First-principles data

When ordered LiIn0.5Ga0.5 in P63/mmc, no. 194 (2 GPa) is calculated with DFT-PBE, the DOS within ~0.2 eV of EF is 0.097 states/eV per atom. We ran DFT-PBEsol on Sc5In2N7 in C2/m (-1.5% biaxial strain in the (001) plane) and found that its ΔE vs. the undeformed cell is 7.651 meV atom⁻¹ and its ⟨σ∥⟩ (tension positive) is -6.949 GPa. When B2 NiSi in Pm-3m is calculated with DFT-PBEsol, the DOS within ~0.2 eV of EF is 0.314 states/eV per atom and the Fermi-surface average of vF is 6.836 10⁵ m/s. When ordered AlP0.75As0.25 in Amm2, no. 38 ((001) plane strained biaxially by +1%) is calculated with GFN1-xTB (tight binding), the atomic volume is 21.6 Å³ per atom. When NiAg in R-3m (+1.5% uniaxial strain along [0001]) is calculated with MS2 (remark: doubtful), the DOS within ~0.2 eV of EF is 1.003 states/eV per atom. We ran MACE-MPA-0 (machine-learned potential) on AuInAsCl in R3m, no. 160 and found that its lowest zone-center optical phonon frequency (negative if imaginary) is -61.38 cm^-1. We ran DFT-PBEsol on Mg2AsI in R3m, no. 160 (+1.5% strain applied along the [11-20] axis) and found that its average transverse strain is -0.548 %. We ran PBE+D3 on fluorite CdF2 in Fm-3m and found that its static εr is 8.7. As measured, CdF2 (Fm-3m) has a static permittivity of 8.33 (300 K, 100 kHz to 10 MHz). We ran DFT-r2SCAN on a sheet of InSe (+1.6% uniaxial strain in its plane, at right angles to a shortest lattice vector, other dimensions held) and found that its valence band maximum below the vacuum level is 6.18 eV. When ordered PdSe1.5S0.5 in P21, no. 4 is calculated with rev-vdW-DF2 (remark: doubtful), the DOS within ~0.4 eV of EF is 0.222 states/eV per atom. We ran PBE0@PBE on wurtzite cadmium(II) telluride and found that its computed band gap is 2.24 eV. Experimentally, CdTe (P63mc) has a band gap of 1.47 eV (film, UV-Vis absorption). When IrNiCuAl3 in Cmcm, no. 63 is calculated with DFT (LDA) (remark: doubtful: it includes the strain energy of another functional's geometry), the enthalpy of formation is -0.44 eV atom⁻¹. When a 2D sheet of aurous bromide (in-plane uniaxial ε = +1.5%, ⊥ shortest lattice translation) is calculated with DFT-PBEsol, the E_vac − E_CBM is 3.38 eV. We ran DFT-PBEsol on defect pyrochlore CsW2O6 ((001) plane strained biaxially by -1.5%) and found that its atomic volume is 15.1 Å³ per atom. When ordered In0.25Ga0.75N in P3m1, no. 156 is calculated with mBJ, the computed band gap is 1.38 eV. As measured, In0.25Ga0.75N (alloy, P63mc) has a band gap of 2.55 eV (film, 105 nm, 295 K, optical transmission). We ran optB88-vdW on ordered Zr0.5Hf0.5O2 in I-4m2, no. 119 ((001) in-plane biaxial strain of +3%, no out-of-plane cell relaxation) and found that its conduction-band effective mass is 0.68 mₑ.